crystal  space group  system  observed  theory  remark  volume [Å³/atom]
ordered Sn$_{0.5}$Ge$_{0.5}$  No. 12  at p = 2 GPa  -  HSEsol  -  27.0
Pd$_{2}$Au  No. 15  -  -  r2SCAN+SOC  -  15.8
NaBaAgPbSe4  I-4  -  -  r2SCAN+rVV10  -  29.1
BaSrPb2O6  I-42m  -  -  DFT-LDA  -  15.1
Ti$_{2}$TaSb  No. 123  -  -  TPSS  -  17.8
BaPd2Al  P63/mmc  -  -  GGA-PBEsol  -  23.0
Al3P2Sb  I-4m2  +2% biaxial strain in the (001) plane  -  GGA-PBEsol  -  23.4
YNi$_{2}$Si$_{2}$  No. 139  under biaxial strain of -2% in the (110) plane  unstrained YNi2Si2 (I4/mmm): volume 14.97 Å³/atom (diffraction)  DFT-LDA  -  13.8
diarsenic triselenide  No. 164  -  As2Se3 (P21/c): volume 25.62 Å³/atom (diffraction)  r2SCAN+D3(BJ)  -  23.3
CrAl$_{2}$Ga$_{2}$  No. 69  -  -  r²SCAN  -  17.8
LuHgOS  No. 67  -  -  SevenNet-0 (machine-learned potential)  -  18.6
CsRbPdH$_{2}$  No. 160  -  -  GGA-PBEsol  -  29.3
Al2WMo  P4mm  -  -  GGA-PBEsol  -  15.1
Ru$_{2}$NiAl$_{3}$  No. 164  -  -  PET-OMat-S (machine-learned potential)  -  13.0
LaPt$_{2}$Cu  No. 65  -  -  GGA-PBEsol  -  17.8
h-BN-type magnesium monoxide  -  at p = 4 GPa  MgO (Fm-3m) at ambient pressure: volume 9.34 Å³/atom (300 K, diffraction)  r²SCAN  -  10.6
GeNbSi2C3Sn  Cm, No. 8  -  -  r2SCAN+SOC  -  15.3
Co2Fe7  P-31m  -  -  TM  doubtful: the cells may be in different spin or electronic states, so their differences needn't come from the stated change  9.9
CsMg$_{4}$PAs$_{2}$  No. 123  -  -  DFT-LDA  -  24.7
CaNiPd  No. 74  -  -  PET-OMat-S (machine-learned potential)  -  17.3
Pd$_{3}$In  No. 221  uniaxial strain ε = +1.6% along [110]  -  rev-vdW-DF2  -  16.1
Ga2AlN2Sb  P3m1  -  -  PET-MAD-S 1.6 (machine-learned potential)  -  16.2
RbFeSe$_{2}$  No. 15  under biaxial strain of +1.6% in the (010) plane  -  HSE  -  32.3
La2Rh2Sb  Immm  -  -  r2SCAN+SOC  -  23.3